Simulation summary

LDA gives monoclinic GaGeSiO$_{6}$ (P2, monoclinic) (-0.75% biaxial strain in the (010) plane) a longest distance from Si to its first shell of neighbours of 1.612 Å and a strain normal to the (010) plane of 1.073 %.

SevenNet-0 (machine-learned potential) predicts that tetragonal Ru$_{2}$PtCuAl$_{2}$ (P4mm, tetragonal) (remark: not the ground state) has a shear modulus (Hill average) of 37.90 GPa, a Young's modulus (Hill average) of 107.8 GPa, an elastic constant C11 of 248.0 GPa, an elastic constant C12 of 213.1 GPa, an elastic constant C13 of 218.4 GPa and an elastic constant C33 of 269.1 GPa.

LDA gives tetragonal barium iron tantalate (Ba$_{2}$FeTaO$_{6}$) (P4/mmm, tetragonal) a volume of 12.7 Å³ per atom.

r²SCAN predicts that tetragonal YRu$_{2}$P$_{2}$ (I4/mmm, tetragonal) (-2% uniaxial strain along [001]) has a volume of 15.4 Å³ per atom.

rev-vdW-DF2 predicts that Sc2BiO4Br (P4/mmm) has a calculated smallest direct gap of 2.400 eV.

PBEsol predicts that tetragonal PbSrTi$_{2}$O$_{6}$ (P4/mmm, tetragonal) has a calculated band gap of 1.89 eV. As measured, Pb0.5Sr0.5TiO3 (alloy) has an optical gap of 3.55 eV (film).

PBE+D3(BJ) predicts that trigonal selenium (-0.75% uniaxial strain along [11-20]) has a mean transverse strain of 0.169 %.

r²SCAN gives cubic Li$_{2}$CdPb (F$\bar{4}$3m, cubic) a volume of 20.6 Å³ per atom. When it is measured, the volume is 19.97 Å³/atom (diffraction).